Q: What does DFT-r2SCAN give for PtMoO4 [#18]?
A: The volume is 11.1 Å³/atom.

Task: estimate the DFT-PBEsol result for RhAu5 [C2/m].
Answer: formation energy 0.08 eV/atom

Q: What does DFT-PBEsol give for CsCd4Bi3 [P4/mmm] (+2.4% uniaxial strain along [110], other dimensions held)?
A: The calculated band gap is 0.00 eV.

Task: estimate the rSCAN result for BaBiCuTe3 [Cmcm] (remark: doubtful: it includes the strain energy of another functional's geometry).
Answer: formation energy -0.79 eV/atom

Q: What does DFT-r2SCAN give for Ag2CrGaO4 [#12]?
A: The magnetic moment is 0.00 μB/atom.

Q: What does rMS-RPBEl give for Cu2ZnSnO4 [#1] (remark: doubtful: it includes the strain energy of another functional's geometry)?
A: The formation energy is -0.91 eV/atom.

Q: What does DFT-r2SCAN give for BaNiO3 [#186] (+1.5% biaxial strain parallel to (0001))?
A: The calculated band gap is 1.69 eV.

Q: What does DFT-HSE06 give for Ta5C3P2 [#166] (uniaxial [0001] strain of +3%, laterally clamped)?
A: The calculated band gap is 0.00 eV.

Task: estimate the SevenNet-l3i5 (machine-learned potential) result for LiMgLa2Ru2Si4 [#21] (+1.5% biaxial strain parallel to (001)).
Answer: volume 18.5 Å³/atom

Q: What does LDA+U give for ScFeC2 [#38]?
A: The magnetic moment is 0.16 μB/atom.

Q: What does r²SCAN+D3(BJ) give for Sc2S3 [#70]?
A: The hole mass (harmonic mean over directions) is 0.468 m_e.

Q: What does MACE-MPA-0 (machine-learned potential) give for V4WRu [P4/mmm]?
A: The volume is 14.0 Å³/atom.

In the lab, unstrained TaNO (C2/m) shows an optical gap of 2.15 eV (roughly, at an unstated temperature).
Task: estimate the DFT-HSE06 result for gamma-TaNO (strained +1.5% in shear between [100] and [010]).
Answer: calculated band gap 3.34 eV

Q: What does DFT-PBEsol give for Pd9Ni2Au [P4/mmm] (at 9 GPa)?
A: The magnetic moment is 0.26 μB/atom.

Q: What does r²SCAN+rVV10 give for Mg2Ga2Te2Se3 [P-3m1]?
A: The formation energy is -0.79 eV/atom.

Task: estimate the WC result for Li2ZnSi [#216].
Answer: formation energy -0.27 eV/atom

Task: estimate the DFT-r2SCAN result for Sr3Ge2O7 [#139] (+3% [110] uniaxial strain).
Answer: hole mass (harmonic mean over directions) 1.467 m_e, energy relative to the unstrained cell 8.239 meV/atom and uniaxial stress, positive in tension 7.313 GPa

Task: estimate the DFT-PBEsol result for IrPtNiGa [#129].
Answer: density 16.05 g/cm³, mean distance to the nearest neighbour 2.603 Å, lattice constant a 3.899 Å, lattice constant c 7.019 Å and mean distance from the Ir site to its 12 nearest neighbours 2.652 Å

Task: estimate the PBEsol+SOC result for ZrCo5 [#191].
Answer: magnetic moment 1.03 μB/atom

Task: estimate the DFT-HSE06 result for Ga2Sc3N5 [C2/m] (+2% biaxial strain in the (010) plane).
Answer: calculated smallest direct gap 2.763 eV

Q: What does vdW-DF3-opt1 give for Cd6Cu [#148]?
A: The density of states within about 0.2 eV of the Fermi level is 0.341 states/eV per atom.

Task: estimate the DFT-r2SCAN result for TiAl2 [Pmmn] (-0.75% biaxial strain in the (001) plane).
Answer: density of states within about 0.2 eV of the Fermi level 0.644 states/eV per atom, energy relative to the unstrained cell 1.280 meV/atom and mean in-plane stress, positive in tension -1.508 GPa

Task: estimate the PBEsol+SOC result for mu-Nb6Co7 [#166].
Answer: magnetic moment 0.14 μB/atom

Task: estimate the LAK result for RuNiAl2 [#123] ((100)-plane biaxial strain: +3%, cell clamped out of plane).
Answer: calculated band gap 0.00 eV